First-principles data

At the WC level, monoclinic InLi2Na3O4 [#5] shows a calculated E_gap of 1.1 eV.
According to HSE, ZrPtO4 [I41md] has a calculated minimum direct energy gap of 2.808 eV.
According to r2SCAN+rVV10, orthorhombic In2AlCo4Ge [#47] (+3% (001) biaxial strain) has a magnetic moment of 0.4 μB/atom.
According to GGA-PBEsol, monoclinic Zn6S5Te [#8] has an incompressibility of 72 GPa.
According to PET-MAD-S 1.6 (machine-learned potential), monoclinic Cd2ZnMgTe4 [#8] (-3% (010) biaxial strain) has a total energy per atom referenced to zero strain of 12.39 meV/atom and a mean in-plane normal stress in the tension-positive convention of -2.027 GPa.
According to r²SCAN, trigonal AlB2P3 [#156] has a lattice constant a of 3.409 Å, a unit cell dimension c of 8.615 Å, a density of 2.711 g/cm3 and a mean nearest-neighbour (NN) spacing of 2.029 Å.
According to HSE, tetragonal CuIr2Ta [#139] has an elastic stiffness coefficient c13 of 263.4 GPa, an elastic stiffness coefficient c33 of 365.1 GPa, an elastic stiffness coefficient c44 of 159.8 GPa, a Poisson's ratio from the Hill-averaged bulk and shear moduli of 0.328, a longitudinal sound velocity vl (polycrystalline) of 4.896 km s⁻¹ and a S-wave velocity of the polycrystalline material of 2.476 km s⁻¹.
At the WC level, SrLa2HfO6 [R-3] shows a volume of 16 A^3/atom.
At the GGA-PBEsol level, tetragonal Sb4GaNAs4 [#82] (remark: without LO-TO splitting) shows a highest Γ-point phonon frequency of 373 1/cm.
At the rev-vdW-DF2 level, γ-InSe (remark: without LO-TO splitting) shows a highest Γ-point phonon frequency of 217 1/cm. In experiments on it, the highest zone-centre phonon is 227 cm⁻¹ (gamma (layered), Raman).
At the HISS level, CaZr2Pd2 [I4/mmm] (remark: without LO-TO splitting) shows a highest Γ-point phonon frequency of 214 1/cm.
According to rVV10, Hf3S2SeTe3 [R3] has an incompressibility of 32 GPa.